Simulation summary

We ran r²SCAN on AgCuAu2 (space group Pmm2) and found that its D(E) averaged from about 0.2 eV below to about 0.2 eV above E<sub>F</sub> is 0.282 states/eV per atom, its average Fermi velocity is 10.94 10⁵ m/s, its free-carrier plasma energy averaged over all directions is 7.899 eV and its ρ<sub>0λ</sub> averaged over transport directions is 9.880 10⁻¹⁶ Ω m².
We ran HSE on Ti3WAl2 (space group P-3m1) and found that its shear modulus (VRH average) is 90.65 GPa, its aggregate Young's modulus Y (VRH) is 228.4 GPa, its elastic stiffness coefficient c<sub>11</sub> is 306.2 GPa, its elastic stiffness coefficient c<sub>12</sub> is 108.3 GPa, its elastic stiffness coefficient c<sub>13</sub> is 70.62 GPa and its elastic stiffness coefficient c<sub>33</sub> is 315.8 GPa.
When tetragonal Ag<sub>2</sub>BaO<sub>2</sub> (space group I4<sub>1</sub>/amd, no. 141) is calculated with r²SCAN, the volume is 18.5 Å^3/atom.
When orthorhombic GdScO<sub>3</sub> (gadolinium scandium oxide) (space group Pnma, no. 62) (-2% uniaxial strain parallel to [001]) is calculated with HSE, the computed VBM–CBM gap is 6.23 eV.
When tetragonal Cd<sub>5</sub>OS<sub>4</sub> (space group I-4m2, no. 119) is calculated with LDA, the Debye temperature from elastic constants is 214.0 K.
When Hf3TaRh4 (space group Cm) is calculated with r²SCAN, the incompressibility is 193 GPa.
We ran r²SCAN+D3(BJ) on cubic VRbF<sub>3</sub> (space group Pm-3m, no. 221) and found that its highest spin moment of any atom is 2.413 μ_B.
In the lab, CoSi2 (Fm-3m) shows a formation enthalpy of -24.6 kcal/mol (298 K). When tetragonal CoSi<sub>2</sub> (cobalt disilicide) (space group I4/mcm, no. 140) is calculated with r²SCAN, the formation energy per atom is -0.22 eV atom⁻¹.
When monoclinic ordered W<sub>0.5</sub>Mo<sub>0.5</sub>Se<sub>2</sub> (space group Cm, no. 8) is calculated with optPBE-vdW, the lowest q = 0 optical phonon frequency ν<sub>opt</sub> (minus sign if imaginary) is 97.82 cm-1.
We ran MACE-MPA-0 (machine-learned potential) on monoclinic PbSn<sub>3</sub>Ge<sub>8</sub> (space group Cm, no. 8) and found that its incompressibility is 51 GPa.
In experiments on unstrained CoB (Pnma), the band gap is 0 eV (a metal, no gap). When CoB (space group P63/mmc) (on the lattice of PtB) is calculated with HISS, the computed VBM–CBM gap is 0.00 eV.
When tetragonal Sn<sub>4</sub>AgAu (space group P4/mmm, no. 123) is calculated with HISS, the D(E) averaged from about 0.4 eV below to about 0.4 eV above E<sub>F</sub> is 0.386 states/eV per atom.
We ran HSE on cubic GaPdTiLi (space group F-43m, no. 216) and found that its computed VBM–CBM gap is 1.14 eV.
We ran AM05 on monoclinic NaC<sub>2</sub>S<sub>2</sub> (space group C2/m, no. 12) and found that its formation energy per atom is -0.02 eV atom⁻¹.
When trigonal ZnCdMg<sub>4</sub>O<sub>6</sub> (space group P-3m1, no. 164) (uniaxially strained by -2.4% along [0001], zero transverse strain) is calculated with HLE16, the computed minimum direct energy gap is 3.408 eV.
When rhombohedral Ag<sub>2</sub>ScNaCl<sub>6</sub> (space group R3, no. 146) ((0001)-plane biaxial strain: +0.75%) is calculated with r²SCAN+D3(BJ)-ATM, the computed minimum direct energy gap is 3.154 eV.
We ran HISS on B11 TiAu (space group P4/nmm) (+1.6% uniaxial strain along [001]) and found that its computed VBM–CBM gap is 0.00 eV.
We ran SCAN on cubic SnPtMn<sub>2</sub> (space group F-43m, no. 216) (remark: not the ground state) and found that its magnetic moment is 2.10 μB per atom.
We ran LDA on tetragonal AlNiCo<sub>2</sub> (space group P4/mmm, no. 123) and found that its lowest q = 0 optical phonon frequency ν<sub>opt</sub> (minus sign if imaginary) is 189.6 cm-1.
When hexagonal AcCsS<sub>2</sub> (space group P6<sub>3</sub>/mmc, no. 194) is calculated with SevenNet-l3i5+D3(BJ) (machine-learned potential), the shear modulus (VRH average) is 17.88 GPa, the aggregate Young's modulus Y (VRH) is 44.82 GPa, the elastic stiffness coefficient c<sub>11</sub> is 51.58 GPa, the elastic stiffness coefficient c<sub>12</sub> is 16.70 GPa, the elastic stiffness coefficient c<sub>13</sub> is 19.86 GPa and the elastic stiffness coefficient c<sub>33</sub> is 57.46 GPa.
When orthorhombic AuMgRbSe<sub>2</sub> (space group Cmme, no. 67) is calculated with SOGGA (remark: doubtful), the m<sub>e</sub>* is 0.32 mₑ.
We ran GGA-PBEsol on trigonal ordered W<sub>1.5</sub>Mo<sub>1.5</sub>AlC<sub>2</sub> (space group P-3m1, no. 164) and found that its elastic stiffness coefficient c<sub>33</sub> is 390.4 GPa, its elastic stiffness coefficient c<sub>44</sub> is 114.0 GPa, its VRH Poisson's ratio is 0.301, its longitudinal acoustic velocity (polycrystalline average) is 6.070 km s⁻¹, its transverse elastic wave velocity in the polycrystal is 3.238 km s⁻¹ and its Debye temperature from elastic constants is 466.9 K.
When rhombohedral VMgI<sub>4</sub> (space group R-3m, no. 166) is calculated with LDA (remark: doubtful: it includes the strain energy of another functional's geometry), the formation energy per atom is -1.02 eV atom⁻¹.
We ran r²SCAN on tetragonal AlBAs<sub>2</sub> (space group P-4m2, no. 115) (+1% biaxial (001) strain at constant perpendicular cell length) and found that its computed VBM–CBM gap is 0.93 eV.
In experiments on ZnLiNaS2 (alloy, P-3m1), the band gap is 3.41 eV (UV-Vis transmission). We ran r²SCAN on trigonal ZnLiNaS<sub>2</sub> (space group P3m1, no. 156) and found that its computed minimum direct energy gap is 2.503 eV.
When TiV3O6 (space group R3) is calculated with r²SCAN, the highest phonon frequency at q = 0 for the cell used in the calculation is 577.0 cm-1, the highest spin moment of any atom is 1.887 μ_B and the V<sub>2</sub>O<sub>3</sub>–Ti<sub>2</sub>O<sub>3</sub> mixing energy (R-3c endmembers as reference) is -35.00 meV per atom.
When YAu3B2 (space group P6/mmm) is calculated with GGA-PBEsol, the incompressibility is 165 GPa.
Experiment gives Rb2SnCl6 (Fm-3m) a volume of 28.94 Å³/atom (diffraction). We ran PET-MAD-S 1.6 (machine-learned potential) on vacancy-ordered double perovskite rubidium hexachlorostannate(IV) (space group Fm-3m, no. 225) and found that its volume is 29.1 Å^3/atom.
When MnP-type nickel monosilicide (space group Pnma, no. 62) is calculated with r²SCAN (remark: doubtful), the D(E) averaged from about 0.2 eV below to about 0.2 eV above E<sub>F</sub> is 0.234 states/eV per atom.
We ran PBE0 on rhombohedral ordered Mg<sub>0.6</sub>Zn<sub>0.4</sub>Se<sub>0.4</sub>Te<sub>0.6</sub> (space group R3m, no. 160) and found that its computed VBM–CBM gap is 2.50 eV.
When tetragonal CuRh<sub>3</sub> (space group P4/mmm, no. 123) is calculated with r²SCAN, the phonon resistivity ρ<sub>ph</sub> perpendicular to c at T = 300 K is 6.073 μΩ·cm, the phonon-limited resistivity along the c axis at 300 K is 7.636 μΩ·cm, the λ is 0.227 and the electronic mean free path at T = 300 K is 10.50 nm.
Measurements on BN (3-layer polytype, R3m) at ambient pressure find an optical gap of 5.95 eV (8 K, micro-photoluminescence). We ran GFN1-xTB (tight binding) on r-boron nitride (space group R3m, no. 160) (4 GPa) and found that its computed VBM–CBM gap is 4.05 eV.